Computed values

- triclinic GdYFeSc₃O₁₂ [P1]: HSE06 hybrid DFT theoretical direct band gap 3.83 eV
- monoclinic VInO₂F₄ [P2₁/m]: HSE06 hybrid DFT theoretical E_gap 5.07 eV
- L12 ZrIr3 [Pm-3m]: r2SCAN meta-GGA volume per atom 15.5 Å^3/atom [experimental value: volume 15.33 Å³/atom (diffraction)]
- trigonal Tl₂Ti₂C [P3̄m1]: r2SCAN+rVV10 volume per atom 17.1 Å^3/atom
- rhombohedral PaCuY₂O₆ [R3̄m]: r2SCAN meta-GGA volume per atom 14.2 Å^3/atom
- rhombohedral AuV₃C₂ (0001) [R3̄m]: RPBE S adsorption energy (RPBE) 0.29 eV
- orthorhombic CrSiO₃ [Pnma]: r2SCAN+U volume per atom 11.0 Å^3/atom
- monoclinic AlSc₂N [C2/c]: HSE06 hybrid DFT theoretical E_gap 0.00 eV
- monoclinic Bi₂SrO₄ [C2/m]: r2SCAN+U B0 21 GPa
- orthorhombic PbLi₂TeO₆ [Pnn2]: HSE06 hybrid DFT theoretical E_gap 3.15 eV
- cubic SnNi₁₆Y₆Ge₆ [Fm3̄m]: r2SCAN meta-GGA E_f -0.55 eV per atom
- orthorhombic LaSrSbS₄ [Pnma]: r2SCAN+rVV10 volume per atom 25.0 Å^3/atom
- tetragonal Bi₂O₃ [P4̄2₁c], Niᵢ: r2SCAN, against HSE06's band edges deepest defect energy level (above the VBM or below the CBM, whichever is closer) 0.96 eV
- ZnAl2O4 spinel [Fd-3m]: HSE06 hybrid DFT (remark: or more) smallest HSE06 direct gap between the first and second conduction bands near the band edge 3 eV
- tetragonal Cd₁₄SiTe₁₆ (211) [I4̄2m]: r2SCAN+rVV10 surface energy γ 0.45 J/m²
- rhombohedral CaHfB₂O₆ [R3̄]: HSE06 hybrid DFT theoretical direct band gap 6.98 eV
- ilmenite-type MnGeO₃ [R3̄]: r2SCAN+U+rVV10 largest atomic magnetic moment 4.15 μ_B, μ0M 0.00 T, E(lowest non-FM order) − E(FM) -42.9 meV per magnetic atom [experimental value: ordered moment 4.6 μB (for Mn, 4.2 K, time-of-flight neutron powder diffraction)]
- tetragonal In₇Cd₆Ag₄Li₃S₂₀ [I4̄]: r2SCAN+rVV10 volume per atom 24.0 Å^3/atom
- monoclinic Bi₃O₁₀N₂ [P2]: optB86b-vdW volume per atom 13.0 Å^3/atom
- tetragonal In₂CuPSe₂ [I4̄m2], Hᵢ: the study of a defect (r2SCAN+rVV10, against HSE06's band edges) defect formation energy E_f (EF at midgap, most favorable chemical potentials) 1.45 eV
- monoclinic Mo₁₅TiMg₈O₃₂ [C2/m]: r2SCAN+U modulus of rigidity (G) 46 GPa, modulus of elasticity in tension 126 GPa
- orthorhombic Al₁₇Co₆Fe₂Ge₃ (100) [Amm2]: r2SCAN meta-GGA r2SCAN-calculated energy of nondissociative adsorption of H₂O -0.76 eV
- Zn3Ni2F14 [R-3]: r2SCAN+rVV10 E_f -2.08 eV per atom
- cinnabar-type HgSe [P3₁21]: r2SCAN+rVV10 net magnetization 0.00 μB/atom